In the lab, As2Se3 (C2/m) shows a = 13.37, b = 3.73, c = 9.31 Å (powder, diffraction, on the paper's own axes). In the lab, As2Se3 (amorphous) at ambient pressure shows a density of 4.63 g/cm³.
Q: What does HSE06+D3 give for As<sub>2</sub>Se<sub>3</sub> (space group C2/m, No. 12) (at 1.5 GPa)?
A: The lattice parameter a is 13.29 Å, the lattice constant b is 3.690 Å, the length of lattice vector c is 9.301 Å, the crystallographic density D<sub>x</sub> is 5.660 g/cm³, the avg. NN distance r<sub>NN</sub> is 2.465 Å and the shortest Se–neighbor distance in the first coordination shell is 2.408 Å.

Q: What does hybrid DFT (HSE06) give for Ca<sub>4</sub>N<sub>2</sub>Se (space group Cmcm, No. 63)?
A: The formation energy from the elements is -1.16 eV per atom.

Task: estimate the r²SCAN+D3(BJ) result for PtSe<sub>2</sub>Te<sub>2</sub>V (space group Cm, No. 8) (120° magnetic spiral).
Answer: DOS near E<sub>F</sub> (about ±0.4 eV) 0.361 states/eV per atom, maximum atom-resolved spin moment 1.089 μ_B and relative energy (FM start = 0) 50.33 meV per V atom

Task: estimate the MACE-MPA-0 (machine-learned potential) result for Al<sub>5</sub>Co<sub>2</sub>Ir<sub>2</sub>Rh (space group P4/mmm, No. 123).
Answer: formation energy from the elements -0.84 eV per atom

Task: estimate the PBEsol+D3 result for SrCu2GeO4 (space group I-42m) (remark: doubtful: it includes the strain energy of another functional's geometry).
Answer: formation energy from the elements -1.52 eV per atom

Task: estimate the SevenNet-0 (machine-learned potential) result for Li<sub>3</sub>OPSe<sub>3</sub> (space group Cm, No. 8).
Answer: G<sub>H</sub> 9.72 GPa, polycrystalline Young's modulus (Hill) 25.58 GPa, isotropic Poisson ratio (VRH) 0.315, longitudinal acoustic velocity (polycrystalline average) 3.383 km/s, S-wave velocity of the polycrystalline material 1.757 km/s and Debye temperature from elastic wave velocities 215.4 K

Q: What does r²SCAN+D4 give for Al<sub>2</sub>C<sub>6</sub>Cl<sub>10</sub>N<sub>2</sub>S<sub>4</sub> (space group P-1, No. 2) (at 0.5 GPa) (remark: doubtful)?
A: The harmonic average of the effective mass of holes over crystal directions is 2.917 mₑ.

Task: estimate the DFT (r2SCAN) result for NbNi<sub>2</sub>Si<sub>2</sub>Ta (space group Pmn2<sub>1</sub>, No. 31) (at 12 GPa).
Answer: volume per atom 12.7 Å3/atom

Q: What does MGGAC give for Co<sub>4</sub>Nb<sub>3</sub>P<sub>4</sub>Ta (space group Pm, No. 6) (+6.75% shear deformation between [100] and [001]) (remark: doubtful: the average over energy may be far from the value at the Fermi level itself, and can even change the other way)?
A: The DOS near E<sub>F</sub> (about ±0.4 eV) is 0.667 states/eV per atom.

Task: estimate the MACE-MPA-0 (machine-learned potential) result for ordered Rb0.5K2Li0.5As (space group R-3m, No. 166).
Answer: bulk modulus K 15 GPa

Task: estimate the PET-OMAD-S (machine-learned potential) result for Cd<sub>5</sub>MgSe<sub>4</sub>Te<sub>2</sub> (space group P3m1, No. 156) (uniaxially strained by +0.8% along [11-20]).
Answer: energy relative to the unstrained structure 0.222 meV/atom and uniaxial stress (tension positive) 0.302 GPa

Task: estimate the r²SCAN+D3(BJ) result for CaS2C2O6F6 (space group R-3) (-1.2% biaxial strain in the (0001) plane).
Answer: avg. NN distance r<sub>NN</sub> 1.449 Å, shortest F–neighbor distance in the first coordination shell 1.341 Å, longest F–X distance (X = first-shell neighbor) 1.341 Å and strain perpendicular to the (0001) plane 0.735 %

Task: estimate the DFT (r2SCAN) result for ScSbS (space group P4/nmm) (remark: doubtful: the k-mesh, or the interpolation on it, may be too coarse).
Answer: DOS near E<sub>F</sub> (about ±0.2 eV) 0.036 states/eV per atom

Q: What does DFT (r2SCAN) give for L12-ordered Fe<sub>3</sub>Pt (remark: doubtful: it includes the strain energy of another functional's geometry)?
A: The formation energy from the elements is -0.12 eV per atom.

Task: estimate the DFT-PBEsol result for GaHfSc (space group P4/nmm, No. 129) (at the lattice parameters of ScHfSn).
Answer: calculated bandgap energy 0.00 eV

Q: What does DD-PBE0 give for C9H7As3 (space group P-1)?
A: The calculated direct gap E<sub>g</sub>,dir is 1.804 eV.

Task: estimate the hybrid DFT (HSE06) result for Ba<sub>2</sub>GeZn<sub>2</sub> (space group C2/c, No. 15).
Answer: volume per atom 29.7 Å3/atom

Task: estimate the hybrid DFT (HSE06) result for V2WCr2 (space group R-3m).
Answer: volume per atom 12.8 Å3/atom

Task: estimate the SOGGA result for CsGdTe<sub>2</sub> (space group P6<sub>3</sub>/mmc, No. 194).
Answer: formation energy from the elements -1.36 eV per atom

Task: estimate the DFT-PBEsol result for Mg<sub>2</sub>O<sub>5</sub>Zn<sub>3</sub> (space group Imm2, No. 44) ((001) in-plane biaxial strain of -3%) (remark: doubtful).
Answer: harmonic average of the effective mass of holes over crystal directions 0.780 mₑ

Q: What does SevenNet-0 (machine-learned potential) give for AgCaCoSi<sub>2</sub> (space group I-4m2, No. 119)?
A: The formation energy from the elements is -0.30 eV per atom.

As measured, Ni3Al (Pm-3m) has a bulk modulus of 174 GPa.
Task: estimate the DFT (r2SCAN) result for Ni3Al (space group Cmmm).
Answer: bulk modulus K 201 GPa

Experimentally, unstrained SeZn (P63mc) has a volume of 22.39 Å³/atom (diffraction).
Task: estimate the DFT (LDA) result for wurtzite SeZn (space group P6<sub>3</sub>mc, No. 186) (uniaxially strained by +1.5% along [11-20]).
Answer: volume per atom 22.0 Å3/atom

Task: estimate the PBEsol+DMFT result for InMoN<sub>2</sub> (space group Pmm2, No. 25).
Answer: largest persistent d-electron local moment in the paramagnet 0.136 μ_B, largest instantaneous d-electron local moment 1.682 μ_B and quasiparticle mass enhancement factor m*/m<sub>b</sub> 1.093